First-principles data

| Compound | Space group | Method | Result | experiment |
|---|---|---|---|---|
| B4 W1 | P63/mmc, hexagonal | HSE06+D3 | lattice constant a 2.911 Å; lattice constant c 10.864 Å | - |
| As1 Sb1 | R3m, rhombohedral | PBE0 | lattice constant a 4.029 Å; lattice constant c 11.279 Å | a = 4.066, c = 10.889 Å (single crystal, 295 K, single-crystal X-ray diffraction) |
| zircon-type YAsO4 | - | r2SCAN0 | lattice constant a 7.027 Å; lattice constant c 6.264 Å | a = 7.044, c = 6.248 Å (zircon) |
| chalcopyrite AgInSe2 | - | PBE0 | lattice constant a 6.164 Å; lattice constant c 11.883 Å | a = 6.102, c = 11.69 Å (chalcopyrite, 298 K) |
| monoclinic InNbO4 | - | r2SCAN0 | lattice constant a 4.827 Å; lattice constant b 5.749 Å; lattice constant c 5.118 Å; cell angle β 91.09 degrees | a = 4.836, b = 5.771, c = 5.144 Å (powder X-ray diffraction, on the paper's own axes) |
| Ir3 La1 | R-3m, rhombohedral | RPBE | lattice constant a 5.443 Å; lattice constant c 26.834 Å | a = 5.32, c = 26.34 Å (rhombohedral PuNi3 type, hexagonal setting, diffraction) |
| K2 Pd1 Se10 | Pbam, orthorhombic | DFT (LDA) | lattice constant a 8.025 Å; lattice constant b 15.941 Å; lattice constant c 10.706 Å | - |
| As2 Cu1 O4 | P42/mbc, tetragonal | DFT-r2SCAN | lattice constant a 8.683 Å; lattice constant c 5.543 Å | a = 8.55 Å (trippkeite) |
| B27-TiB | - | PBE0 | lattice constant a 6.069 Å; lattice constant b 3.032 Å; lattice constant c 4.535 Å | a = 6.12, b = 3.06, c = 4.56 Å (diffraction, on the paper's own axes) |
| Cu1 O4 S1 | Pnma, orthorhombic | r2SCAN+U | lattice constant a 8.424 Å; lattice constant b 6.659 Å; lattice constant c 4.842 Å | a = 8.396, b = 6.676, c = 4.827 Å (single crystal, 100 K, single-crystal X-ray diffraction, on the paper's own axes) |
| In3 Lu5 | P63/mcm, hexagonal | AM05 | lattice constant a 8.775 Å; lattice constant c 6.272 Å | - |
| Ba1 Cu1 Nd2 O5 | P4/mbm, tetragonal | r2SCAN+U | lattice constant a 6.718 Å; lattice constant c 5.834 Å | a = 6.703, c = 5.819 Å (diffraction) |
| Gd1 Pd1 | Cmcm, orthorhombic | DFT-r2SCAN | lattice constant a 3.785 Å; lattice constant b 10.648 Å; lattice constant c 4.538 Å | a = 3.736, b = 10.55, c = 4.548 Å (diffraction, on the paper's own axes) |
| α-ThSi2-type LaSi2 | I41/amd, tetragonal | LAK | lattice constant a 4.422 Å; lattice constant c 13.618 Å | a = 4.281, c = 13.75 Å (diffraction) |
| Ba2 In1 Se5 Sm1 | Cmc21, orthorhombic | HSE06+D3 | lattice constant a 4.251 Å; lattice constant b 18.521 Å; lattice constant c 13.140 Å | a = 4.287, b = 18.805, c = 13.25 Å (153 K, diffraction, on the paper's own axes) |
| Ca1 Ga2 O4 | Pna21, orthorhombic | revPBE+D3 | lattice constant a 10.399 Å; lattice constant b 7.739 Å; lattice constant c 9.179 Å | a = 10.189, b = 7.725, c = 9.032 Å (diffraction, on the paper's own axes) |